Computed values

Ge2V2Te5 in P-3m1, No. 164 / hybrid DFT (HSE06) / net magnetization 0.45 μ_B/atom
AgCuCrO3 in Pnna, No. 52 / PBE+U / net magnetization 0.34 μ_B/atom
VNiSi in F-43m, No. 216 / DFT (PBEsol) / net magnetization 0.29 μ_B/atom
NiTiF6 in Fm-3m, No. 225 / B3LYP / net magnetization 0.25 μ_B/atom
CoMn in Pm-3m, No. 221 / DFT (PBEsol) / net magnetization 2.00 μ_B/atom
VMnB2 in Amm2 / optB88-vdW / net magnetization 0.33 μ_B/atom
tau-MnAl in P4/mmm / r²SCAN+rVV10 / net magnetization 1.32 μ_B/atom
β-Fe2PO5 in I41/amd, No. 141, +1% strain applied along the [110] axis / DFT (r2SCAN) / net magnetization 0.00 μ_B/atom
V2TaNbO8 in Imm2, spins ferromagnetic / RPBE / net magnetization 0.33 μ_B/atom
VC in Fm-3m, No. 225, fixed TaC cell / DFT (PBE) / net magnetization 0.00 μ_B/atom
L21 Co2ZrGa / DFT (PBEsol) / net magnetization 0.25 μ_B/atom
RhCo in P-6m2, No. 187 / WC / net magnetization 0.95 μ_B/atom
stannite Cu2MnSnS4 in I-42m, +1.5% biaxial strain in the (100) plane, other dimensions held / WC / net magnetization 0.62 μ_B/atom [observed: unstrained Cu2MnSnS4 (I-42m): saturation moment per atom 0.5875 μB (in a saturating field, 1.4 K, vibrating-sample magnetometry)]
Y2Fe3Co4B3 in P6/mmm / DFT (PBE) / net magnetization 0.58 μ_B/atom
NiFe in R-3m / DFT (PBEsol) / net magnetization 1.54 μ_B/atom [observed: Fe0.5Ni0.5 (alloy, Fm-3m): saturation moment per atom 1.65 μB (magnetisation)]
BaMnAu2 in P4/mmm, No. 123, (110) plane strained biaxially by +1%, remaining dimensions unchanged / DFT (PBEsol) / net magnetization 1.05 μ_B/atom
LiV2O4 in Fd-3m, No. 227 / rSCAN / net magnetization 0.43 μ_B/atom
Li2FeNi3O8 in R-3m, No. 166, +0.75% isotropic strain within the (0001) plane / DFT (LDA) / net magnetization 0.01 μ_B/atom
Mn2OSe in C2, No. 5, fixed Cu2OSe cell / DFT (LDA) / net magnetization 1.29 μ_B/atom
MnCu2Al Heusler alloy in Fm-3m, No. 225 / DFT (r2SCAN) / net magnetization 0.96 μ_B/atom [observed: saturation moment per atom 0.9 μB (single crystal, 4 K, vibrating sample magnetometer)]
L12 MnPd3 / DFT (r2SCAN) / net magnetization 1.23 μ_B/atom
D03-ordered Fe3Al / DFT (PBE) / net magnetization 1.49 μ_B/atom [observed: saturation moment per atom 1.3 μB]
SbFe3O6 in R3 / DFT (LDA) / net magnetization 0.39 μ_B/atom
SrCaRu2O6 in Imm2, No. 44, +1.5% strain applied along the [100] axis / DFT (PBEsol) / net magnetization 0.36 μ_B/atom